MgSiO3 (Pnma): theory against experiment

Formation energy
- calculated, DFT (PBE): -2.582 eV/atom
- calculated, r2SCAN meta-GGA: -2.803 eV/atom
- expt.: -1450 kJ/mol, or -3.0056 eV/atom (formation enthalpy, perovskite, 298 K)
- expt.: -1445.1 kJ/mol, or -2.9955 eV/atom (formation enthalpy, perovskite, 298.15 K)
- expt.: -1457 kJ/mol, or -3.0206 eV/atom (formation enthalpy, Mg-perovskite, 298 K)

Density
- calculated, DFT (PBE): 3.97 g/cm³
- calculated, r2SCAN meta-GGA: 3.89 g/cm³
- expt.: 4.1 g/cm³ (bridgmanite, GdFeO3-type perovskite)
- expt.: 4107 kg/m³, or 4.107 g/cm³ (perovskite, 290 K, high-pressure phase, value at zero pressure)

Volume
- calculated, rigid-ion Morse (force field): 8.684 Å³/atom
- calculated, DFT (PBE): 8.39 Å³/atom
- calculated, PET-OMat-S (machine-learned potential): 8.394 Å³/atom
- calculated, CHGNet 0.3.0 (machine-learned potential): 8.381 Å³/atom
- calculated, r2SCAN meta-GGA: 8.56 Å³/atom
- expt.: 8.13 Å³/atom (diffraction)
- expt.: 8.13 Å³/atom (diffraction)
- expt.: 8.13 Å³/atom (diffraction)

Shear modulus
- calculated, r2SCAN meta-GGA: 77 GPa
- calculated, DFT (PBE): 156 GPa
- expt.: 184.2 GPa (perovskite, 298 K, Voigt-Reuss-Hill average)

Bulk modulus
- calculated, DFT (PBE): 229 GPa
- calculated, r2SCAN meta-GGA: 167 GPa
- expt.: 246.4 GPa (perovskite (orthorhombic), 298 K, adiabatic)
- expt.: 261 GPa (perovskite, 298 K, isothermal)
- expt.: 254 GPa (perovskite, K' fixed at 4, high-pressure X-ray diffraction)